DFT results

With HSE12, we obtain for ordered Hf0.5Zr0.5S1.75Se0.25 [No. 156] (ε = +2% along [0001], all other strain components zero) a calculated min. direct gap of 2.141 eV.

Calculations on C5H5N3O [P-1] with rVV10 yield a calculated min. direct gap of 2.292 eV.

Calculations on AgSbS16F6 [No. 15] (at 2 GPa) with rVV10 yield a calculated min. direct gap of 2.188 eV.

With r2SCAN+D3(BJ), we obtain for 2H beta-gallium monoselenide a calculated min. direct gap of 1.443 eV. Experiment gives it a smallest direct gap of 1.97 eV (powder, diffuse reflectance).